- Be10ZnCdO12 (P1, triclinic), biaxially strained by +1% in the (010) plane: GGA-PBE volume 8.2 Å3/atom
- GeSi3O8 (C2), +0.5% biaxial strain in the (001) plane: rigid-ion Morse (force field) volume 14.7 Å3/atom
- NaLi2CuTiSe4 (P-42m, tetragonal): PET-OMat-S (machine-learned potential) volume 25.1 Å3/atom
- rock-salt VH (Fm-3m): GGA-PBE volume 7.7 Å3/atom
- AlSb (P4/mmm, tetragonal): RPBE volume 22.9 Å3/atom [experiment: AlSb (F-43m): volume 28.86 Å³/atom (diffraction)]
- ordered InSb0.75P0.25 (P-43m, cubic), uniaxial strain ε = +1.5% along [110]: r²SCAN volume 32.9 Å3/atom
- Pd (Cmcm, orthorhombic): GFN1-xTB (tight binding) volume 16.3 Å3/atom [experiment: Pd (Fm-3m): volume 14.71 Å³/atom (diffraction)]
- BaSr2Hf3O9 (P4/mmm, tetragonal): MACE-MPA-0+D3(BJ) (machine-learned potential) volume 14.2 Å3/atom